DFT results

r2SCAN+D4 run on C2H2N2Se [Cmcm] finished: atomic volume = 13.2 Å³ per atom
r2SCAN+U run on orthorhombic LiCoAsO4 [Imma] finished: atomic volume = 9.9 Å³ per atom
DFT-r2SCAN run on Pd2As [P63/mmc] finished: atomic volume = 15.6 Å³ per atom; vs measured: Pd2As (Cmc21): volume = 14.98 Å³/atom (diffraction)
DFT-r2SCAN run on Ti2AuN [P63/mmc] finished: atomic volume = 13.3 Å³ per atom
DFT-r2SCAN run on trigonal Cs2Ti2Si2O9 [P-3m1] finished: atomic volume = 21.7 Å³ per atom
DFT-r2SCAN run on triclinic Cu5Ni2O7 [P1] finished: atomic volume = 9.7 Å³ per atom
DFT-HSE06 run on monoclinic Ho2SiO5 [P21/c] finished: atomic volume = 12.3 Å³ per atom; vs measured: volume = 12.47 Å³/atom (diffraction)
DFT-r2SCAN run on monoclinic NaPbBiTe3 [Cm] finished: atomic volume = 33.9 Å³ per atom